With PET-MAD-S 1.6+D3(BJ) (machine-learned potential), we obtain for Cs4BiTaH12 (P-3m1) a compression modulus of 15 GPa.
Calculations on GaNbC2 (P63mc) with PET-OMat-S (machine-learned potential) yield a compression modulus of 146 GPa.
With GFN1-xTB (tight binding), we obtain for Pb3MgSe4 (R-3m) a compression modulus of 81 GPa.
With SevenNet-0 (machine-learned potential), we obtain for ZnIn4SnN6 (Cm) a compression modulus of 120 GPa.
Calculations on rock-salt yttrium antimonide with optB86b-vdW yield a compression modulus of 64 GPa. Experiment gives it a bulk modulus of 66 GPa (NaCl type).
Calculations on Ca2AuAlO4 (P4/mmm) with MACE-MPA-0 (machine-learned potential) yield a compression modulus of 116 GPa.
Calculations on sulfur (S) (P3221) with DFT-r2SCAN (remark: doubtful: it relaxed to a cell whose proportions differ from the given one's by over 8%) yield a compression modulus of 12 GPa. Experimentally, S (orthorhombic, Fddd) has a bulk modulus of 7.61 GPa.
With DFT-PBEsol, we obtain for Cr4C3N (Pm-3m) (remark: not the ground state) a compression modulus of 287 GPa.
With DFT-PBE, we obtain for Cd3SSe2 (I-4m2) a compression modulus of 48 GPa.
Calculations on CaZnO2 (P3m1) with rigid-ion Morse (force field) yield a compression modulus of 92 GPa.
Calculations on MgCdZn4S6 (R3m) with MACE-MPA-0 (machine-learned potential) yield a compression modulus of 63 GPa.
With DFT-PBE, we obtain for ordered Sc0.5Al0.5YN2 (P-42m) a compression modulus of 130 GPa.
With DFT-PBE, we obtain for BaSr2Ti3O9 (P-3m1) a compression modulus of 168 GPa.
With PBE+SOC, we obtain for ordered Ba0.25Ca0.75 (Fm-3m) a compression modulus of 14 GPa.
With PET-OMat-S (machine-learned potential), we obtain for Ga4As3Sb (Amm2) a compression modulus of 54 GPa.
With MACE-MPA-0 (machine-learned potential), we obtain for IrAl2 (P4/mmm) a compression modulus of 162 GPa.
With EAM (force field), we obtain for Pd4FePt3 (I4/mmm) a compression modulus of 255 GPa.
With PET-OMAD-S (machine-learned potential), we obtain for Cs2RbGe3I9 (P-3m1) a compression modulus of 19 GPa.
Calculations on MoSSe (P-3m1) with DFT (LDA) yield a compression modulus of 64 GPa.
Calculations on Co10NiAg (P3m1) with EAM (force field) yield a compression modulus of 169 GPa.
Calculations on NaCl-type indium phosphide with DFT-PBE yield a compression modulus of 75 GPa. As measured, InP (Fm-3m) has a bulk modulus of 130 GPa (NaCl, high-pressure phase, extrapolated to zero pressure, ADXD).
With DFT-PBEsol, we obtain for ordered Ba0.5Sr0.5HfO3 (Fm-3m) a compression modulus of 170 GPa.
With SevenNet-0+D3(BJ) (machine-learned potential), we obtain for wurtzite InN (P63mc) a compression modulus of 119 GPa. In experiments on it, the bulk modulus is 140 GPa (wurtzite, X-ray).
Calculations on wurtzite magnesium sulfide with DFT-PBEsol yield a compression modulus of 55 GPa. Experiment gives MgS (Fm-3m) a bulk modulus of 78.9 GPa (powder, high-pressure equation of state).
Calculations on Zr6BSnSi (P-62c) with PET-OMat-S (machine-learned potential) yield a compression modulus of 118 GPa.
With GFN1-xTB (tight binding), we obtain for In5BN6 (P31m) a compression modulus of 99 GPa.
Calculations on ordered PdCo3Ge0.5Si3.5 (Pm) with PET-OMat-S (machine-learned potential) yield a compression modulus of 172 GPa.
Calculations on marcasite-type ruthenium diarsenide with DFT-PBE yield a compression modulus of 151 GPa.
Calculations on TlPbBr3 (Pm-3m) with SevenNet-l3i5 (machine-learned potential) yield a compression modulus of 19 GPa.
With DFT-PBEsol, we obtain for SiPd (P63/mmc) a compression modulus of 166 GPa.
Calculations on WNbTe4 (P-6m2) with rev-vdW-DF2 yield a compression modulus of 40 GPa.
With DFT-PBE, we obtain for Cs2Cd3N2Se (P6/mmm) a compression modulus of 21 GPa.